First-principles data

We ran HSEsol on orthorhombic tungsten ditelluride and found that its lattice constant a is 3.432 Å, its lattice constant b is 6.237 Å and its lattice constant c is 14.672 Å. Experimentally, WTe2 (Pmn21) has a = 3.477, b = 6.249, c = 14.018 Å (single crystal, 113 K, single-crystal X-ray diffraction, on the paper's own axes).
When YAG (YAG) is calculated with revPBE+D3, the longitudinal speed of sound is 8.35 km/s, the transverse speed of sound is 4.82 km/s and the Debye temperature is 720 K. As measured, Y3Al5O12 (Ia-3d) has a longitudinal speed of sound of 8.6 km/s (Voigt-Reuss-Hill average of measured elastic constants), a transverse speed of sound of 5.03 km/s (garnet, single crystal) and a Debye temperature of 741 K (from elastic constants).